Formula  Symmetry  System  Functional  Remark  Result  experiment
O5 P1 Ta1  P4/nmm, tetragonal  neutral interstitial O (O_i), supercell size: 28 atoms  evGW0@PBEsol  -  calculated largest spacing between adjacent energy levels near the Fermi level 5.063 eV; calculated occupied-unoccupied gap 5.063 eV  -
ZnTa2N4  Fd-3m  S substituting for N, 1 in 32  DFT-HSE06  -  calculated largest spacing between adjacent energy levels near the Fermi level 1.345 eV; calculated occupied-unoccupied gap 0.000 eV  -
NaLa2RuO6  P21/c  -  HISS  not the ground state  calculated largest spacing between adjacent energy levels near the Fermi level 3.412 eV; calculated occupied-unoccupied gap 3.412 eV; largest local spin magnetic moment μ_spin 1.972 μB  ordered moment 1.87 μB (monoclinic double perovskite, for Ru, 4 K, neutron powder diffraction)
Ag2 Bi1 Cs4 P1  Amm2, orthorhombic  neutral interstitial Bi (Bi_i), supercell size: 32 atoms  DFT-HSE06  -  calculated largest spacing between adjacent energy levels near the Fermi level 0.680 eV; calculated occupied-unoccupied gap 0.000 eV  -
Cu2 O8 Ti3  C2/m, monoclinic  Sb on the Ti site (Sb_Ti) (site 1 of 2), substitution level 1/6  r²SCAN+D3(BJ)-ATM  not the ground state  calculated largest spacing between adjacent energy levels near the Fermi level 0.672 eV; calculated occupied-unoccupied gap 0.000 eV  -
Ag1 O3 Sb1  C2/m, monoclinic  neutral vacant O site (Va_O) (site 2 of 2), supercell size: 30 atoms  DFT (LDA)  -  calculated largest spacing between adjacent energy levels near the Fermi level 0.725 eV; calculated occupied-unoccupied gap 0.725 eV  Ag1 O3 Sb1 (R-3): optical gap 2.5 eV (at room temperature, by spectroscopic ellipsometry, on a pressed pellet)
CdHg3ZnSe5  Imm2  As substituting for Se (site 4 of 5), 1 in 15  DFT-HSE06  -  calculated largest spacing between adjacent energy levels near the Fermi level 0.376 eV; calculated occupied-unoccupied gap 0.000 eV  -
Cl6 Li1 Na2 Tl1  R3, rhombohedral  neutral vacant Na site (Va_Na) (site 2 of 2), supercell size: 40 atoms  DFT-HSE06  doubtful: the run may have ended in a false, metastable or unconverged electronic or spin state  calculated largest spacing between adjacent energy levels near the Fermi level 3.656 eV; calculated occupied-unoccupied gap 0.000 eV; largest local spin magnetic moment μ_spin 0.078 μB  -
MoO3-II  -  -  PBEsol+U  -  calculated largest spacing between adjacent energy levels near the Fermi level 2.196 eV; calculated occupied-unoccupied gap 2.196 eV  MoO3 (orthorhombic, Pnma): band gap 3.03 eV (powder, UV-vis diffuse reflectance)
Ba1 Mg1 Na2 O8 P2  P-3, trigonal  Sb on the P site (Sb_P), with 25% antimony  DFT-HSE06  -  calculated largest spacing between adjacent energy levels near the Fermi level 5.084 eV; calculated occupied-unoccupied gap 5.084 eV  -
Cd1 P2 Si1  I-42d, tetragonal  Ga on the Si site (Ga_Si), substitution level 1/8  DFT-PBEsol  -  calculated largest spacing between adjacent energy levels near the Fermi level 1.224 eV; calculated occupied-unoccupied gap 0.000 eV  undoped Cd1 P2 Si1 (I-42d): band gap 2.2 eV
GaAl3Sb4  Cc  neutral Al vacancy (site 3 of 3), 32-atom cell  DFT-PBEsol  -  calculated largest spacing between adjacent energy levels near the Fermi level 0.702 eV; calculated occupied-unoccupied gap 0.000 eV  -
Cs1 Li1 Mg1 S2  C2/m, monoclinic  Br on the S site (Br_S) (5-fold site), substitution level 1/12  DFT-r2SCAN  -  calculated largest spacing between adjacent energy levels near the Fermi level 3.704 eV; calculated occupied-unoccupied gap 0.000 eV  -
Cd3Zn2S2Te3  Imm2  neutral Cd vacancy (site 1 of 3), 30-atom cell  DFT-HSE06  -  calculated largest spacing between adjacent energy levels near the Fermi level 1.151 eV; calculated occupied-unoccupied gap 1.151 eV  -
SnHgS2  P-3m1  -  DFT-HSE06  -  calculated largest spacing between adjacent energy levels near the Fermi level 0.468 eV; calculated occupied-unoccupied gap 0.468 eV  -
GeSH2  Cm  -  DFT-HSE06  -  calculated largest spacing between adjacent energy levels near the Fermi level 3.083 eV; calculated occupied-unoccupied gap 3.083 eV  -